Task: estimate the LDA result for iron phosphorus trisulfide in C2/m, #12 (under biaxial strain of +2.25% in the (001) plane).
Answer: largest spin moment on one atom 3.522 μB
As measured, unstrained FePS3 (monoclinic layered, C2/m) has an ordered moment of 4.52 μB (single crystal, for Fe, 2 K, single-crystal neutron diffraction).

Task: estimate the PBE+D3(BJ) result for ordered W0.5Mo0.5S1.5Se0.5 in Cm, #8.
Answer: lattice constant a 24.42 Å, lattice constant b 3.186 Å, lattice constant c 5.520 Å, density 7.055 g/cm³, mean distance to the nearest neighbour 2.423 Å and β of the conventional cell 94.31 °

Q: What does PBE+D3(BJ) give for InSbSe2Te in R3m, #160 (under biaxial strain of +2% in the (0001) plane)?
A: The lattice constant a is 4.204 Å, the lattice constant c is 27.35 Å, the density is 6.215 g/cm³, the mean distance to the nearest neighbour is 2.872 Å, the shortest distance from Se to its first shell of neighbours is 2.829 Å and the longest distance from Se to its first shell of neighbours is 3.017 Å.

Task: estimate the PBE+D3(BJ) result for black arsenic (under 2 GPa pressure).
Answer: lattice constant a 3.738 Å, lattice constant b 10.64 Å, lattice constant c 4.158 Å, density 6.021 g/cm³, mean distance to the nearest neighbour 2.482 Å and mean distance from the As site to its 3 nearest neighbours 2.497 Å
In experiments on As (arsenolamprite, Cmce) at ambient pressure, the density is 5.577 g/cm³ (X-ray density). In experiments on As (orthorhombic black-phosphorus type, Cmce), a = 3.64, b = 11.09, c = 4.46 Å (X-ray diffraction, on the paper's own axes).

Task: estimate the PBE result for Cs2PbHgBr6 in P4/mmm, #123 (under 1.5 GPa pressure).
Answer: lattice constant a 5.764 Å, lattice constant c 11.30 Å, density 5.100 g/cm³, mean distance to the nearest neighbour 3.037 Å, shortest distance from Pb to its first shell of neighbours 2.882 Å and longest distance from Pb to its first shell of neighbours 2.938 Å

Task: estimate the PBE result for NiAuSn8 in C222, #21 ([001] axis strained uniaxially by +4.5%) (remark: doubtful).
Answer: energy relative to the unstrained cell 12.62 meV/atom

Q: What does rSCAN give for FeCoPt in C2/m, #12 (under biaxial strain of +2% in the (100) plane)?
A: The computed band gap is 0.0 eV.

Task: estimate the r2SCAN result for rock-salt NaCl (under 1 GPa pressure).
Answer: volume 21 Å³ per atom
In the lab, NaCl (Fm-3m) at ambient pressure shows a volume of 21.99 Å³/atom (293 K, diffraction).

Task: estimate the r2SCAN result for Ba2MnB2O6 in R-3m.
Answer: net moment 0.0 μB per atom

Q: What does PBEsol give for CaYPS in P4/mmm, #123?
A: The volume is 22 Å³ per atom.

Q: What does BLYP give for magnesium metasilicate ilmenite?
A: The volume is 9 Å³ per atom.
In the lab, it shows a volume of 8.75 Å³/atom (diffraction).

Q: What does LDA give for HfCl4 in P2/c (-1.5% biaxial strain in the (001) plane)?
A: The volume is 24 Å³ per atom.
In experiments on unstrained HfCl4 (P2/c), the volume is 27.35 Å³/atom (diffraction).